DFT results

- NaI2O4F3 in C2/m: r²SCAN volume 15 Å^3/atom
- Al$_{3}$Hf$_{4}$ in P6/mmm: r²SCAN volume 19 Å^3/atom
- HgTi$_{2}$C in P6$_{3}$/mmc: r²SCAN volume 15 Å^3/atom
- AuSrGeH in P3m1: r²SCAN volume 19 Å^3/atom
- ULa$_{6}$O$_{12}$ in R-3: r²SCAN volume 17 Å^3/atom [measured: volume 16.62 Å³/atom (diffraction)]
- CrTe$_{2}$I in Cmcm: r2SCAN+rVV10 volume 32 Å^3/atom
- LuOI in P4/nmm: optB86b-vdW volume 23 Å^3/atom [measured: volume 22.80 Å³/atom (293 K, diffraction)]
- Li$_{4}$NaSb in P6/mmm: r²SCAN volume 20 Å^3/atom
- BiRbF$_{4}$ in Cmc2$_{1}$: r²SCAN volume 21 Å^3/atom
- KTe$_{3}$ in Cmcm: r2SCAN+rVV10 volume 36 Å^3/atom
- VCs$_{2}$OF$_{5}$ in I4mm: PBEsol volume 20 Å^3/atom
- KTlS2 in I-42d: HSE06 volume 31 Å^3/atom
- ZrS (zirconium monosulfide) in I4$_{1}$md: r²SCAN volume 18 Å^3/atom [measured: ZrS (P4/nmm): volume 19.88 Å³/atom (diffraction)]
- Na2Ag3Sb5Te10 in C2/m: r²SCAN volume 30 Å^3/atom
- GaTiMn$_{2}$ in Fm-3m: r²SCAN volume 14 Å^3/atom
- LuY3ZrIn3 in P-31m: r²SCAN volume 27 Å^3/atom